Formula	Space group	System	Functional	Remark	Volume [Å³/atom]	measured
trigonal Y2Tl2SSe3	P3m1	-	PET-OMAD-S (machine-learned potential)	-	27.0	-
tetragonal WRh2Al	P4/mmm	-	LDA	-	13.5	-
orthorhombic BaPb2O3	Immm	-	r2SCAN	-	18.9	-
orthorhombic RbAgO2	Cmcm	-	LDA	-	19.4	-
orthorhombic Hg2SSe	Pmc21	-	PBEsol	-	27.1	-
cubic Sr3CaS4	Pm-3m	-	AM05	-	25.9	-
monoclinic Ni3PdAg	C2/c	-	r2SCAN	-	12.9	-
Ni2Cu2Al	I4/mmm	+2% biaxial strain in the (001) plane	HSE06	doubtful: it relaxed to a cell whose proportions differ from the given one's by over 8%	11.6	-
tetragonal V3Cu2	I4/mmm	at 9 GPa	HSE06	-	12.0	-
cubic Rb2CdZnF6	Fm-3m	-	MS2	-	15.5	-
rhombohedral GePb8C	R3m	-	vdW-DF3-opt2	-	35.4	-
famatinite Cu3SbS4	-	-2% [100] uniaxial strain	r2SCAN+D3(BJ)+SOC	-	18.9	unstrained Cu3SbS4 (I-42m): volume 19.55 Å³/atom (diffraction)
Zn3SSeTe	Imm2	-	r2SCAN	-	23.5	-
orthorhombic PtAg5	Cmmm	-	HSEsol	-	16.4	-
hexagonal Mo3Rh2Ni	P-6m2	-	PBEsol	-	13.9	-
PbSiO3	Pm-3m	-3% biaxial strain in the (001) plane	PET-OMat-S (machine-learned potential)	-	10.3	unstrained PbSiO3 (P2/c): volume 14.79 Å³/atom (diffraction)
monoclinic La2Al2Se3S	Pm	-	PBEsol	-	22.8	-
CuInTe2	I-42d	-1% biaxial strain in the (110) plane	PBEsol+D3	-	28.2	unstrained CuInTe2 (I-42d): volume 29.33 Å³/atom (diffraction)
tetragonal V2Pt3Zn	P4/mmm	-	r2SCAN	-	14.1	-
orthorhombic Hf2N2Se	Immm	-	r2SCAN	-	17.5	-
monoclinic Cd4Hg2Se4TeS	Cm	-	Stillinger-Weber (force field)	-	28.2	-
cubic KTaF6 (potassium hexafluorotantalate)	Fm-3m	-	r2SCAN	-	23.4	-
trigonal ZnGeTe2	P3m1	-	vdW-DF3-opt1	-	27.9	-
trigonal Ge3Si5C8	P3m1	-	PET-MAD-S 1.6 (machine-learned potential)	-	10.9	-
tetragonal Na2TlPSe4	I-42m	at 2 GPa	AM05	-	26.3	-
trigonal Li5Ga4	P-3m1	-	MACE-MPA-0 (machine-learned potential)	-	15.2	-
orthorhombic YScPt4Zn6	Immm	-	PBEsol	-	16.3	-
VAu3Cu2	P4/mmm	-	r2SCAN	not the ground state; doubtful	14.8	-
trigonal GaAl5N6	P3m1	-	PBEsol+D3(BJ)	-	10.5	-
orthorhombic Cu2GeS2Te	Imm2	at 12 GPa	r2SCAN+D3(BJ)-ATM+SOC	-	18.2	-
trigonal ZrSn2S3Se3	P3m1	+1.5% [11-20] uniaxial strain	PET-MAD-S 1.6+D3(BJ) (machine-learned potential)	-	24.6	-
2H-silicon carbide	-	initialized in the wurtzite phase	LDA	-	10.1	volume 10.34 Å³/atom (diffraction)